[r2SCAN+D4] chalcopyrite magnesium silicon phosphide, under +1.5% shear between [100] and [001]: mean electronic relative permittivity = 7.719, long-wavelength refractive index (mean over directions) = 2.778 [measured: unstrained MgSiP2 (I-42d): electronic permittivity = 7.423 (single crystal, in the basal plane, ellipsometry)]
[PBEsol] ordered Hg₀.₂₅Mg₀.₇₅S in R3m, rhombohedral: formation energy = -1.11 eV per atom
[MACE-MPA-0 (machine-learned potential)] CaAs₂ in P2₁/m, monoclinic: volume = 22.9 Å³ per atom
[PET-OMAD-S (machine-learned potential)] GaAlSb2 in P-4m2 (remark: without LO-TO splitting): highest zone-center phonon frequency = 323 cm⁻¹
[r²SCAN] PbIrF₆ in R3̄, rhombohedral: net magnetic moment = 0.12 μB per atom
[r2SCAN+D3(BJ)] palladium dioxide in P6₃mc, hexagonal (remark: doubtful: two programs disagree under rev-vdW-DF2): hole mass (harmonic mean over directions) = 4.042 m_e
[HSE06] Zr₆PtIn in Pm3̄, cubic: volume = 21.2 Å³ per atom
[LDA] BeZnPb₂SbPAs₂ in P1, triclinic: density of states within about 0.4 eV of the Fermi level = 0.149 states/eV per atom